monoclinic HgBa2AsSb(100) surface in P21/m, 15.3 Å thick film | HSE | conduction band minimum below the vacuum level 2.40 eV
YTeBr in Pmmn, sheet, 2 layers | HSE03 | conduction band minimum below the vacuum level 3.94 eV
monoclinic WTi2CaO8(100) surface in C2/m, 3.5 Å thick film | r²SCAN | conduction band minimum below the vacuum level 4.51 eV
Ag2ZrCl6 in R-3, (0001) surface, 11.7 Å film | HSE | conduction band minimum below the vacuum level 4.05 eV
hexagonal SnFrAs(10-10) surface in P63mc, 3.7 Å thick film | GGA-PBEsol | conduction band minimum below the vacuum level 3.16 eV
hexagonal lead monotelluride(11-20) surface in P63/mmc, 13.5 Å thick film | HISS | conduction band minimum below the vacuum level 3.81 eV; vs measured: PbTe (Fm-3m): electron affinity = 4.6 eV (photoemission)
pyrite-type GeN2(001) surface, 7.0 Å thick film | HISS | conduction band minimum below the vacuum level 3.11 eV
tetragonal RuCs4O4(001) surface in I4/m, 11.8 Å thick film | BEEF-vdW (remark: not the ground state; doubtful: the result may have an error that comes from the set-up or the analysis) | conduction band minimum below the vacuum level 1.82 eV
rhombohedral ordered Mg0.4Cd0.6S0.8Te0.2(11-20) surface in R3m, 8.3 Å thick film | r²SCAN | conduction band minimum below the vacuum level 3.88 eV
monoclinic CuYSrS3(010) surface in P21/m, 5.8 Å thick film | GGA-PBEsol | conduction band minimum below the vacuum level 3.38 eV
tetragonal Ga2AsBi(110) surface in I-42d, 10.6 Å thick film | r²SCAN | conduction band minimum below the vacuum level 3.95 eV
monoclinic Bi3AsSe3(010) surface in P21/m, 10.5 Å thick film | HSE12s | conduction band minimum below the vacuum level 4.60 eV
monoclinic LaRb2CsF6(010) surface in C2/m, 10.5 Å thick film | HSEsol | conduction band minimum below the vacuum level 1.66 eV
orthorhombic CaBaSi(100) surface in Pnma, 4.2 Å thick film | r²SCAN | conduction band minimum below the vacuum level 1.77 eV
GaSe2, two-dimensional crystal | r²SCAN | conduction band minimum below the vacuum level 3.87 eV
monoclinic SbS2 in C2/m, two-dimensional crystal, 4 ML | TM | conduction band minimum below the vacuum level 3.64 eV